First-principles data

formula & space group & experiment & method & result \\
\hline
NiZr2Se6 & C2/m & - & r²SCAN+rVV10 & Ni 3d PDOS per atom integrated over occupied states 8.8; occupied Ni 3d band centre relative to E$_{F}$ -1.65 eV; Zr 4d PDOS per atom integrated over occupied states 2.8; Se 4p PDOS per atom integrated over occupied states 4.4; occupied Se 4p band centre relative to E$_{F}$ -2.79 eV \\
Al2Se3 & Pnma & - & r²SCAN shifted to the HSE06 gap & E$_{onset}$ (direct absorption, α = 1/μm) 3.50 eV; calculated absorption edge offset above E$_{g}$ 0.34 eV; E$_{onset}$ (direct absorption, α = 10/μm) 3.87 eV; direct absorption coefficient at 589 nm 0.00 per μm; maximum theoretical PV efficiency for a 0.5-micrometer-thick absorber (direct absorption only) 1.2 % \\
MgPd$_{5}$Al$_{6}$ & Cmmm & - & DFT (r2SCAN) & reflectance at 450 nm 47 %; reflectance at 550 nm 49 %; reflectance at 633 nm 47 %; reflectance at 650 nm 46 % \\
MnCoNi$_{14}$ & Amm2 & - & DFT (r2SCAN) & size of the Co NMR quadrupolar coupling C$_{Q}$ 48.2 MHz; frequency of the uppermost Co NQR line 10.2 MHz \\
Na$_{2}$BaCoV$_{2}$O$_{8}$ & P$\bar{3}$ & Na2BaCoV2O8 (P-3m1): ordered moment = 2.2 μB (for Co, 0.3 K, neutron powder diffraction) & hybrid DFT (HSE06) & size of the largest magnetic moment inside any cobalt atomic sphere 2.63 μB \\
Sr2Ga7Si & P-4m2 & - & DFT (r2SCAN) & C$_{11}$ 80.5 GPa; C$_{12}$ 57.7 GPa; C$_{13}$ 34.9 GPa; C$_{33}$ 122 GPa; C$_{44}$ 43.2 GPa; C$_{66}$ 29.7 GPa \\
Ag$_{6}$SeCl$_{12}$ & R$\bar{3}$ & - & r²SCAN+rVV10 & average Ag Bader charge 0.73 e; average Se Bader charge 1.24 e; average Cl Bader charge -0.47 e \\
BaMg$_{3}$Sn$_{3}$ & P2$_{1}$/m & - & DFT (r2SCAN) & density of states at the Fermi level 0.19 per eV per atom \\
Ba2Ca3Al3Ge4 & P-62m & - & DFT (r2SCAN) & B$_{0}$ 43 GPa \\
Mn$_{2}$FeGa & Fm$\bar{3}$m & - & DFT (r2SCAN) & volume-specific absorption cross-section σ$_{abs}$/V of a small sphere in H₂O (400–700 nm) 15 μm²/μm³; volume-specific absorption cross-section σ$_{abs}$/V of a small sphere in H₂O (700–1350 nm) 5.3 μm²/μm³ \\
SrZnOTe & Pnma & - & DFT (r2SCAN) & electric field gradient V$_{zz}$ at Te -16.8 ×10²¹ V/m²; asymmetry parameter η of the Te EFG tensor 0.28 \\
La$_{3}$CuZn$_{3}$ & Imm2 & - & DFT (r2SCAN) & shear modulus 13.1 GPa; Young's modulus (Y) 35.8 GPa; transverse contraction ratio 0.37; density 6.54 g/cm^3; hydrostatic bulk modulus 44.5 GPa; elastic anisotropy (universal index) 5.1 \\
LaCeO$_{2}$Te & I4mm & - & DFT (r2SCAN) & magnetic moment at the Ce site 0.92 μB \\
Zr$_{4}$PdPt & P4/mcc & - & DFT (r2SCAN) & calculated band-gap energy 0.00 eV \\
C20H36I2N4NiO2 & P-1 & - & r²SCAN+rVV10 & Pugh's ratio B/G 2.07; v$_{l}$ 3.20 km s⁻¹; v$_{t}$ 1.73 km s⁻¹; average elastic wave velocity v$_{m}$ 1.93 km s⁻¹; Debye temp. 274 K; theoretical minimum κ$_{L}$ 0.84 W/m-K \\
Cd$_{5}$Se$_{4}$S & P3m1 & - & r²SCAN+rVV10 & effective mass of electrons 0.12 m₀ \\